First-principles data

formula & space group & case & experiment & method & remark & result \\
\hline
Hf6C5 & C2/m & - & - & GGA-PBEsol & - & V/N 13 A^3/atom \\
LiNbO3-type manganese metastannate & - & (0001) plane strained biaxially by -4.5% & unstrained MnSnO3 (R-3): volume = 12.02 Å³/atom (diffraction) & GGA-PBE & - & V/N 12 A^3/atom \\
Sr4Nb2O9 & P-3m1 & - & - & r2SCAN meta-GGA & - & heat of formation -3.2 eV per atom \\
Sn5Ge3O8 & Cm & - & - & vdW-DF-C09 & - & electron effective mass m* 0.30 mₑ \\
CeRu2Si2 & I4/mmm & (001) plane strained biaxially by -0.5% & - & RPBE & doubtful & electronic density of states near the Fermi level (within about 0.2 eV) 1.131 states/eV per atom \\
Pt2TlS3 & P-3m1 & - & - & AM05 & - & V/N 22 A^3/atom \\
Ta5C3Si2 & C2/m & pressurized to 3 GPa & - & optB88-vdW & - & computed Eg 0.0 eV \\
Na4SSe & P4/mmm & (001) plane strained biaxially by +2% & - & PET-MAD-S 1.6 (machine-learned potential) & - & lowest optical-branch frequency at the BZ center (negative for an imaginary mode) 111.7 cm⁻¹ \\